First-principles data

| Crystal | Symmetry | System | Theory | Remark | Result | experimental value |
|---|---|---|---|---|---|---|
| Ca1 P4 Ru6 | P6̄m2 | neutral P vacancy defect (9-fold site), 33-atom cell, from the pure elements | PET-OMat-S (machine-learned potential) | - | formation energy 4.76 eV | - |
| HfCu2 | P6/mmm | (10-11) surface, 11.2 Å film | HSEsol | - | density of states within about 0.2 eV of the Fermi level 0.521 states/eV per atom | - |
| MgScCu2 | P63/mmc | - | PET-OMat-S (machine-learned potential) | - | lowest optical phonon at the zone centre (negative if imaginary) 96.73 cm⁻¹ | - |
| ilmenite-type LiNbO3 | R-3 | Pb substituting for Nb, 1 in 8 | r2SCANh | - | calculated widest gap near the Fermi level 3.318 eV; calculated gap between filled and empty levels 0.000 eV; net spin moment of the cell 1 μB; largest spin moment on one atom 0.156 μB | undoped LiNbO3 (R3c): band gap = 3.97 eV (optical absorption edge) |
| Se6 Ta1 Te2 W3 | P6̄m2 | Fe at the W position (next to 3 Se and 3 Te), 1 in 9 | r²SCAN | - | largest spin moment on one atom 2.814 μB | - |
| La3 Lu1 O6 | Pm | neutral La vacancy defect (site 2 of 3), 30-atom cell, from the pure elements | optB86b-vdW | doubtful: it includes the strain energy of another functional's geometry | formation energy 12.37 eV | - |
| Ge1 Hf1 O8 Sn2 | Cm | - | HSE | - | lattice constant a 14.68 Å; lattice constant b 3.121 Å; lattice constant c 10.38 Å | - |
| Pt (platinum) | I4/mmm | substitutional Be impurity, 1 in 36 | PET-OMAD-S (machine-learned potential) | - | substitution energy -1.24 eV | - |
| (100)-oriented Mo3 Ta1 surface | C2/m | 7.9 Å film | r²SCAN | - | density of states within about 0.2 eV of the Fermi level 0.886 states/eV per atom | - |
| Al1 Ga1 P2 | C2 | Pb at the Al position (site 2 of 3), 1 in 9 | GGA-PBEsol | - | substitution energy 2.54 eV | - |
| (110)-oriented Al1 Mo1 Ni1 Ta1 surface | F4̄3m | 10.8 Å film | vdW-DF3-opt2 | doubtful: it includes the strain energy of another functional's geometry | surface energy 2.36 J/m² | - |
| MgGaSnN3 | Cc | neutral Ga-on-Sn antisite, 36-atom cell, from the pure elements | optB88-vdW | doubtful: it includes the strain energy of another functional's geometry | formation energy 0.11 eV | - |